Within DFT (PBE), ZnO (P63mc) is found to have a volume of 12 Å³ per atom.
Within optB88-vdW, Zr2TiHfO8 (P-42m) ([001] axis strained uniaxially by -3%) is found to have a theoretical band gap of 3.3 eV.
NaAgClBr (R3m) (+1% biaxial strain in the (0001) plane) was studied in PBE+D3, where its lowest optical phonon at the zone centre (negative if imaginary) equals 66.58 cm⁻¹.
Within TASK, cubic BaTiO3 (Pm-3m) (+2% uniaxial strain along [001]) is found to have a theoretical smallest direct gap of 2.579 eV. When unstrained BaTiO3 (Pm-3m) is measured, the band gap is 3.41 eV (thermal gap from high-temperature equilibrium conductivity (above 600 C), conductivity minimum vs PO2).
Within DFT (PBEsol), Mo5TaN6 (C2/m) (at 4 GPa) is found to have a lattice constant a of 12.34 Å, a lattice constant b of 2.834 Å, a lattice constant c of 7.495 Å, a density of 10.47 g/cm³, a mean distance to the nearest neighbour of 2.149 Å and a shortest distance from Ta to its first shell of neighbours of 2.159 Å.
Within r2SCAN meta-GGA, ZnAu2SiSe4 (I-4) (remark: doubtful: the gap is so narrow that the bands may be inverted) is found to have a hole mass (harmonic mean over directions) of 0.134 m_e.
Within DFT (PBEsol), Cu2Cd3P10 (R3m) (+1% uniaxial strain along [1-100]) is found to have a lattice constant a of 7.435 Å, a lattice constant c of 17.93 Å, a density of 4.523 g/cm³, a mean distance to the nearest neighbour of 2.276 Å, a shortest distance from P to its first shell of neighbours of 2.184 Å and a longest distance from P to its first shell of neighbours of 2.312 Å.
Within DFT (PBE), TiZrPb2O6 (Pmm2) (biaxial ε∥ = +1.2%, (010) plane) is found to have a volume of 15 Å³ per atom.
A sheet of TiTe2 was studied in DFT (PBE), where its lowest optical phonon at the zone centre (negative if imaginary) equals 92.39 cm⁻¹.
Within HSE06 hybrid DFT, Al2BiScO6 (P4/mmm) is found to have a theoretical band gap of 3.4 eV.
full-Heusler NbFe2Al (Fm-3m) (-1.5% biaxial strain in the (001) plane) was studied in GLLB-SC, where its theoretical band gap equals 0.4 eV.
Within LAK, Ti2PbBaO6 (P4/mmm) (-2.25% biaxial (001) strain at constant perpendicular cell length) (remark: doubtful: it includes the strain energy of another functional's geometry) is found to have an energy relative to the unstrained cell of 56.92 meV/atom.
Ag7MnAs4 (P-42m) (at 1 GPa) was studied in DFT (PBE), where its lattice constant a equals 6.330 Å, its lattice constant c equals 6.202 Å, its density equals 7.414 g/cm³, its mean distance to the nearest neighbour equals 2.559 Å and its mean distance from the Ag site to its first shell of neighbours equals 2.944 Å.
Within WC, a sheet of BiSbSe3 is found to have an ionization potential of 5.6 eV.
Within DFT (PBE), GaSn (Imm2) (+2% biaxial strain in the (001) plane) is found to have a longest distance from Ga to its first shell of neighbours of 3.323 Å and a strain normal to the (001) plane of -1.964 %.
ZnK6Se4 (P63mc) (at 1 GPa) was studied in r2SCAN meta-GGA, where its theoretical smallest direct gap equals 2.151 eV.
NiCo3Si8 (R-3m) ([1-100] axis strained uniaxially by -3%) was studied in DFT (PBEsol), where its density of states within about 0.4 eV of the Fermi level equals 0.274 states/eV per atom.
AlGa2ScO6 (R3) was studied in SevenNet-l3i5 (machine-learned potential), where its energy of formation equals -2.5 eV per atom.
InGaY2N4 (P-42m) was studied in DFT (PBE), where its hole mass (harmonic mean over directions) equals 1.742 m_e, its shear modulus (Hill average) equals 36.22 GPa, its Young's modulus (Hill average) equals 98.68 GPa, its elastic constant C11 equals 151.3 GPa and its elastic constant C12 equals 107.2 GPa.
Within PW91, AlB2P3 (P3m1) ([0001] axis strained uniaxially by -0.5%) (remark: doubtful: the gap is so narrow that the bands may be inverted) is found to have a hole mass (harmonic mean over directions) of 0.367 m_e.
NiPtIr2Si4 (Amm2) was studied in PET-OMat-S (machine-learned potential), where its energy of formation equals -0.5 eV per atom.
Within DFT (PBE), Mn5Cr3Zr4 (P63/mmc) is found to have a volume of 15 Å³ per atom.
Within AM05, WC-type VN (remark: doubtful: it includes the strain energy of another functional's geometry) is found to have an energy of formation of -1.3 eV per atom. In the lab, VN (face centred cubic, Fm-3m) shows a formation enthalpy of -218 kJ/mol.
Within RPBE, In2Al3P2As3 (R3m) is found to have a mean electron mass of 0.08 electron masses.
Within DFT (PBEsol), CsSnI2Br (Imma) (Imma order) is found to have an elastic Debye temperature of 132.7 K.
Within SevenNet-l3i5 (machine-learned potential), SnZnN2 (R3m) is found to have an energy of formation of 0.1 eV per atom.
Within DFT (PBEsol), Sn3VS8 (Pmm2) is found to have a density of states within about 0.4 eV of the Fermi level of 0.372 states/eV per atom, a spin polarisation near the Fermi level of 4.56 % and a largest spin moment on one atom of 1.065 μB.
Within PBE+D3(BJ), Ga3InSe2S2 (P3m1) is found to have a volume of 24 Å³ per atom.
Within SevenNet-l3i5 (machine-learned potential), CoMnSr2O6 (P4/mmm) is found to have a lowest optical phonon at the zone centre (negative if imaginary) of -157.4 cm⁻¹.
Within DFT (PBE), GaInTeSe (P2/m) (at 3 GPa) is found to have a volume of 25 Å³ per atom.
Within r2SCAN meta-GGA, RhHfGe (P-62m) (at 6 GPa) is found to have a lattice constant a of 6.505 Å, a lattice constant c of 3.877 Å, a density of 12.41 g/cm³, a mean distance to the nearest neighbour of 2.579 Å, a shortest distance from Ge to its first shell of neighbours of 2.493 Å and a longest distance from Ge to its first shell of neighbours of 2.767 Å. Experimentally, RhHfGe (P-62m) at ambient pressure has a = 6.591, c = 3.882 Å (X-ray powder diffraction).
Within DFT (PBEsol), MoW3 (P2/m) ([100] axis strained uniaxially by +1.5%) is found to have a lattice constant a of 2.778 Å, a lattice constant b of 4.425 Å, a lattice constant c of 5.201 Å, a density of 17.09 g/cm³, a mean distance to the nearest neighbour of 2.718 Å and a shortest distance from W to its first shell of neighbours of 2.717 Å.